Calculated properties

| compound | symmetry | method | result | experiment |
|---|---|---|---|---|
| BaMnO3 | P63mc | PBEsol | formation energy per atom -2.39 eV atom⁻¹ | - |
| cesium manganese bromide | P6$_3$/mmc, #194 | r²SCAN+rVV10 | lattice parameter along the a axis 7.555 angstrom; lattice parameter c 6.385 angstrom | a = 7.618, c = 6.519 Å (powder X-ray diffraction) |